Computed values

Compound, Symmetry, System, Functional, Remark, Result, expt.
AuAg2Br3, P-3m1, -, GGA-PBE, doubtful, density of states N(E) averaged over approximately EF ± 0.2 eV 0.035 states/eV per atom, -
cubic CaRuO3, Pm-3m, -, GGA-PBE, -, total magnetic moment per atom 0.40 Bohr magnetons per atom, -
GaInO3, Pnma, -, r2SCAN+rVV10, -, effective mass of electrons 0.21 mₑ, -
W3MoSSe7, P3m1, +1% biaxial strain in the (0001) plane, r2SCAN+rVV10, -, mh* (harmonic average over directions) 0.885 mₑ, -
WS3, P4/ncc, -, GGA-PBEsol, -, volume 24.1 Å³/atom, -
ordered W0.25Mo0.75Te2, P-6m2, +3% [0001] uniaxial strain, rSCAN, -, mh* (harmonic average over directions) 0.646 mₑ, -
Ga2PAs, Cm, -, GGA-PBE, -, effective mass of electrons 0.05 mₑ, -
V3Nb2Ta2N7, C2/m, "(001) biaxial strain, ε = -1.2%", PET-OMAD-S (machine-learned potential), -, volume 9.7 Å³/atom, -
SnTiBa2O6, P4/mmm, "(100) in-plane biaxial strain of -2.4%, no out-of-plane cell relaxation", GGA-PBE, -, calculated energy gap 1.88 eV, -
ZnB2CSi, Pmn21, "uniaxially strained by +2.4% along [100], zero transverse strain", CHGNet 0.3.0 (machine-learned potential), -, E_strain 4.540 meV/atom; uniaxial tensile stress (negative in compression) 5.039 GPa, -
ordered Ta0.5Nb0.5N, Pmmn, at 5 GPa, GGA-PBE, -, volume 10.6 Å³/atom, -
MoHfTi2Si4, Pmm2, -, LDA, doubtful: it relaxed to a cell whose proportions differ from the given one's by over 8%, heat of formation -0.46 eV per atom, -
TiCrCN, Cm, "(001) biaxial strain, ε = +2.4%", MACE-MPA-0 (machine-learned potential), -, volume 9.0 Å³/atom, -
ordered Ta0.25Nb0.75C, Cmmm, "(001) biaxial strain, ε = -2%", MACE-MPA-0 (machine-learned potential), -, volume 11.1 Å³/atom, -
SnCo4Mn2Sb, R-3m, -, r²SCAN, -, total magnetic moment per atom 1.37 Bohr magnetons per atom, "Co2MnSn0.5Sb0.5 (alloy, Fm-3m): saturation moment per atom 1.315 μB (5 K, SQUID)"
Cu2CaBaSe4, P4/mmm, -, GGA-PBE, -, softest optical mode frequency at q = 0 (negative if unstable) 30.40 cm⁻¹, -